Simulation summary

With r2SCAN+rVV10, we obtain for ordered IrTe₀.₅S₁.₅(101) (space group Pnma) a surface energy of 0.92 J m-2.

Calculations on GaO(100) (space group Pnnm) (on: cation) with r2SCAN (remark: with the H2O split) yield an E_ads (H₂O, metal/metalloid ion site) of -1.43 eV and a relative energy of adsorption ΔEad(H₂O) − ΔEad(NH₃) at a surface metal or metalloid ion of -0.25 eV.

Calculations on RbCu₂PaS₄ (space group C2/m) with HSE06 yield a calculated band gap of 1.90 eV.

With r2SCAN, we obtain for PaCo₂Si₂(102) (space group I4/mmm) a surface energy of 2.08 J m-2.

With r2SCAN, we obtain for Sc₅Zr₂B₁₃ (space group Pm) a bulk modulus of 185 GPa.

Calculations on MgZr₂N₃(203) (space group Pnma) with r2SCAN yield an E_vac − EF of 2.24 eV.

With r2SCAN+D4, we obtain for ZnSiO₂(OH)₂ (space group P2/c) a net spin moment of 0.00 μB/atom.

With r2SCAN, we obtain for SrPbAl4O2(BO3)4 (space group R-3) a rigidity modulus of 33 GPa and an elastic modulus of 90 GPa.

Calculations on ZrRhAs (space group P6₃mc) with r2SCAN yield a ΔEf of -1.11 eV atom⁻¹.

With r2SCAN+rVV10, we obtain for Bi2GaZrVO9 (space group Cm) a ΔEf of -2.28 eV atom⁻¹.

Calculations on BaSrCaONF (space group Pnma) with HSE06 yield a calculated band gap of 2.71 eV.

Calculations on Cu₂Se (space group C2/c) with r2SCAN yield a volume of 18.2 A^3/atom. When Cu2Se (F-43m) is measured, the volume is 16.60 Å³/atom (diffraction).

With r2SCAN, we obtain for pyrite-type PdSb₂ a net spin moment of 0.00 μB/atom.

With r2SCAN, we obtain for Y₂BiO₂(103) (space group I4/mmm) an E_vac − EF of 3.55 eV.

With r2SCAN, we obtain for Sc₂CoRu(111) (space group Fm-3m) an E_vac − EF of 3.47 eV.

Calculations on La₃WO₆Cl₃ (space group P6₃/m) with r2SCAN yield a density ρ of 6.34 g/cm3, an energy above the convex hull of competing phases of -38 meV atom⁻¹ and a cohesive energy of the solid of 6.35 eV atom⁻¹.

With r2SCAN+rVV10, we obtain for Ba₃TeO₆ (space group R-3) a density ρ of 5.70 g/cm3, an energy above the convex hull of competing phases of 103 meV atom⁻¹ and a cohesive energy of the solid of 5.10 eV atom⁻¹.

Calculations on NaCaSn3GeAs4 (space group Pm) with r2SCAN+rVV10 yield a bulk modulus of 49 GPa.

With r2SCAN, we obtain for Pd₆In₂B (space group Fm-3m) a volume of 15.1 A^3/atom.

Calculations on the (100) surface of InSn2Se2Br (space group P21/m) with r2SCAN+rVV10 yield a surface energy of 0.28 J m-2.

Calculations on ScW₂N₄ (space group Pnnm) with r2SCAN yield a ΔEf of -1.05 eV atom⁻¹.

With r2SCAN, we obtain for the (011) surface of Mn2Os3Si (space group Immm) a surface energy of 3.11 J m-2.

Calculations on Be₃B₂O₃N₂ (space group R3m) with r2SCAN yield a calculated band gap of 6.73 eV.

Calculations on the neutral Ba vacancy (VBa) in BaIrSi₃ (space group I4mm) with r2SCAN with the RPA's correction yield a RPA-corrected barium vacancy formation energy of 4.09 eV.

Calculations on ordered BeTe₀.₂₅Se₀.₇₅ (space group Pmn2₁) with HSE06 yield a volume of 18.3 A^3/atom.

Calculations on BaLa₉As₈SeS (space group R3m) with r2SCAN+rVV10 yield a ΔEf of -1.96 eV atom⁻¹.

With r2SCAN+rVV10, we obtain for Y₂I₂Cl(100) (space group C2/m) a surface energy of 0.17 J m-2.

With r2SCAN+rVV10, we obtain for CdZn₂Sn₃N₆ (space group P31m) a density ρ of 7.50 g/cm3, an energy above the convex hull of competing phases of 140 meV atom⁻¹ and a cohesive energy of the solid of 3.62 eV atom⁻¹.

Calculations on Sr₇Bi₂S₁₀ (space group C2) (spin polarisation off) with r2SCAN+rVV10 yield a volume of 27.9 A^3/atom.

With r2SCAN+rVV10, we obtain for BaAg₂SiTe₄ (space group I-42m) a ΔEf of -0.61 eV atom⁻¹.

With r2SCAN, we obtain for Ti₁₂Si₁₇As₇ (space group Amm2) a ΔEf of -0.60 eV atom⁻¹.

With r2SCAN, we obtain for CaNbBO (space group Cmcm) a calculated band gap of 0.00 eV.